In the lab, unstrained TiO2 (P42/mnm) shows a volume of 10.41 Å³/atom (diffraction). According to r2SCAN, rutile TiO2 (-1.5% equibiaxial strain in (001)) has a V/N of 10.2 A^3/atom.
According to PBE, In4Ag3 in #38 has an E_f of 0.00 eV per atom.
According to PBEsol, Co3Pd in #221 (lattice parameters set to PdCu3 values) has an average nearest-neighbor distance ⟨d_NN⟩ of 2.585 Å and a mean bond length between the Co site and its 12 nearest neighbours of 2.585 Å.
At the PBEsol level, Zr2SrBaO6 in #25 (uniaxial strain ε = -3% along [100]) shows an energy difference ΔE with respect to the unstrained lattice of 11.11 meV per atom and a uniaxial stress σ (positive in tension) of -7.588 GPa.
At the PBE+D3(BJ) level, MoWSTe2Se in #31 shows an electron effective mass m* of 0.42 m0.
According to r2SCAN, Al5CuNbTi in #123 (+1% equibiaxial strain in (001)) has a density of electronic states g(E) within roughly 0.2 eV on either side of the Fermi level of 0.722 states/eV per atom, an energy difference ΔE with respect to the unstrained lattice of 2.587 meV per atom and an avg. in-plane stress (+ = tension) of 2.705 GPa.
At the PBEsol level, AlInPAs in #25 shows a V/N of 24.0 A^3/atom.
According to PBEsol, Sr2TiSnO6 in I4/m has a total (electronic + ionic) dielectric constant of 30.8.
At the PBE+D3(BJ) level, Ga7InTe3Se5 in #156 shows an a-axis length of 3.924 Å, a c of 32.63 Å, a density of 5.268 g/cc, an average nearest-neighbor distance ⟨d_NN⟩ of 2.531 Å, a minimum distance from In to its nearest neighbors of 2.619 Å and a longest In bond length in the first coordination shell of 2.635 Å.
Measurements on SiC (4H, P63mc) find a band gap of 3.26 eV (indirect). According to LDA, SiC in Amm2 has a calculated E_g of 0.32 eV.
At the r2SCAN level, Li7NbO6 in R3 (+2% biaxial strain in the (0001) plane) shows a hole effective mass m_h* harmonically averaged over directions of 1.257 m0.
According to r2SCAN, CuPt in #99 has a calculated E_g of 0.00 eV.
At the LDA level, VW3S8 in #187 (-1.5% equibiaxial strain in (0001)) (remark: doubtful: the run may have ended in a false, metastable or unconverged electronic or spin state) shows a DOS spin polarization near E_F of -1.95 % and a maximum local spin moment of 0.101 μ_B.
According to vdW-DF-cx, wurtzite GaSb has a softest optical mode frequency at q = 0 (negative if unstable) of 33.66 1/cm.
At the PBE level, Pb2SeTe in P3m1 shows a density of 6.297 g/cc, an average nearest-neighbor distance ⟨d_NN⟩ of 3.024 Å, an a-axis length of 5.368 Å, a c of 6.561 Å and a mean bond length between the Pb site and its 4 nearest neighbours of 3.094 Å.
At the r2SCAN level, Pb2AlTaO6 in P4/mmm (+1% biaxial strain in the (001) plane) shows an electron effective mass m* of 0.45 m0.